Calculated properties

trigonal Zr₂SeTe₃ (P3m1), in the Mo₂SeTe₃ lattice / optB88-vdW / density of states within about 0.2 eV of the Fermi level 0.847 states/eV per atom
tetragonal MgMn₄O₉ (P4/n) / r2SCAN meta-GGA / calculated gap between filled and empty bands at the mesh's k-points, which can be wider than the band gap (0 if under 0.1 eV) 0.00 eV
InAlGa2O6 (R3), +3% uniaxial strain along [1-100] / GGA-PBE / calculated smallest direct gap 2.392 eV
orthorhombic Tl₆VNbO₈ (Amm2) / GGA-PBE / lattice constant a 11.13 Å / lattice constant b 8.444 Å / lattice constant c 7.440 Å / density 7.118 g/cm³ / mean distance to the nearest neighbour 2.093 Å / shortest distance from Tl to its first shell of neighbours 2.486 Å
monoclinic PtNi₃Ge₂Si₂ (Pm), pressurized to 3 GPa / SevenNet-l3i5 (machine-learned potential) / volume 13.5 Å³/atom
cubic NbN (niobium nitride) (Fm-3m) / PW91+SOC / density of states within about 0.2 eV of the Fermi level 0.499 states/eV per atom / mean Fermi velocity 8.138 10⁵ m/s
orthorhombic SrMn₂O₄ (Pnma) / PBE+U / largest spin moment on one atom 4.020 μB
rhombohedral Cr₄S₃Se₃ (R3), -0.8% axial strain in the [0001] direction / r2SCAN meta-GGA / volume 18.5 Å³/atom
oP10-iron tetraboride / r2SCAN+rVV10 (remark: doubtful: it includes the strain energy of another functional's geometry) / energy of formation -0.10 eV/atom
HfZrO4 (R-3m), on the lattice of HfTiO4 / GGA-PBEsol / mean electron mass 0.73 m_e
monoclinic ZrSi₇C₅Ge₃ (Pm) / PET-OMat-S (machine-learned potential) / volume 13.7 Å³/atom
tetragonal MgCuSbBr (P4/mmm) / GGA-PBE / energy of formation -0.20 eV/atom
trigonal MoWS₄ (P-3m1) / DFT-LDA / calculated smallest direct gap 1.475 eV; vs experiment: MoWS4 (alloy, P63/mmc): smallest direct gap 1.92 eV (80 K, reflectance)
cubic MgCdAl₄O₈ (F-43m) / HSE06@PBE / calculated band gap 5.12 eV
Au2Bi (P63/mmc), at 0.5 GPa / GGA-PBEsol / volume 21.2 Å³/atom; vs experiment: Au2Bi (Fd-3m) at ambient pressure: volume 20.87 Å³/atom (diffraction)
NiAs (F-43m) / GGA-PBE / energy of formation 0.04 eV/atom; vs experiment: NiAs (hexagonal, P63/mmc): formation enthalpy -72 kJ/mol (298 K)
FePtSe2 (P-3m1) / MACE-MPA-0 (machine-learned potential) / volume 17.5 Å³/atom
hexagonal YCr₂Ga₃ (P6/mmm) / GGA-PBE / energy of formation -0.18 eV/atom
T′-Pr2CuO4 (I4/mmm) / MACE-MPA-0 (machine-learned potential) / volume 14.3 Å³/atom; vs experiment: volume 13.69 Å³/atom (diffraction)
trigonal CdSiN₂ (P3m1) / SevenNet-l3i5 (machine-learned potential) / energy of formation -0.12 eV/atom
GeS (germanium monosulfide), freestanding sheet, in-plane strain: +1%, biaxial / GGA-PBEsol (remark: doubtful: it relaxed to a cell whose proportions differ from the given one's by over 8%) / energy relative to the unstrained cell 1.488 meV/atom / mean in-plane stress, positive in tension 0.646 N/m
GeSiN2O (P21), +2.4% biaxial strain in the (001) plane / HSE06@PBE / calculated band gap 5.02 eV
orthorhombic AlB₅N₆ (Amm2), pressurized to 4.5 GPa / LAK / calculated smallest direct gap 3.419 eV
cubic Au₃Bi (Fm-3m) / r2SCAN meta-GGA (remark: without LO-TO splitting) / top optical phonon 72 cm-1